Calculated properties

* Y2ZrN3 (space group P-3m1): DFT (r2SCAN) N(E) within ~0.2 eV of EF 0.184 states/eV per atom
* KSn2Se2S2 (space group P1): DFT (r2SCAN) atomic volume 31.7 Å³/atom
* (010) Cu2SiSe3 surface (space group Imm2), 11.5 Å slab: HISS computed minimum direct energy gap 1.003 eV
* Sr2H3B5O11 (space group C2), v(H)^{×} defect (1-fold site), supercell of 42 atoms: DFT (r2SCAN) (remark: doubtful) computed largest energy gap near the Fermi level 3.831 eV
* (100) Rb2PdH4 surface (space group P42/mnm), 14.5 Å slab: BEEF-vdW ionisation energy 4.58 eV
* monoclinic Ag2CO3, Ir(Ag) defect, Ir doping level: 25%: DFT (PBEsol) (remark: doubtful: the moment doesn't fit the electron count, so bands are partly filled on this k-mesh) total magnetic moment per cell 0.584 μ_B, maximum spin magnetic moment on a single atom 0.356 μ_B
* YCoGa (space group P31m), In(Ga) defect, sublattice concentration 1/9: r2SCAN+SOC (remark: doubtful: the cells may differ in a second way, such as a distortion that only some of them made, so their differences needn't come from the stated change) N(E) within ~0.4 eV of EF 0.792 states/eV per atom
* Ni2PtF8, (001)-oriented film, ca. 8 Å thick, in the ordered crystal's own setting: AM05 (remark: not the ground state) ionisation energy 6.57 eV
* YSc5InN7 (space group Cm), C(N) defect (site 3 of 7), sublattice concentration 1/28: DFT (PBEsol) substitution energy E_sub 3.86 eV
* (101) ZnAl2Se4 surface (space group I-42m), 9.7 Å slab: DFT (PBEsol) computed energy gap 1.93 eV; vs lab value: bulk ZnAl2Se4 (I-4): band gap = 3.52 eV (13 K, optical energy gap)
* (001) Ta3Mo surface (space group Pmma), 9.2 Å slab: r2SCAN+SOC surface energy γ 2.69 J/m^2
* SnSi2Ge3 (space group P-4m2), v(Si)^{×} defect (site 2 of 2), supercell of 24 atoms: DFT (LDA) computed gap between the highest occupied and lowest unoccupied levels 0.000 eV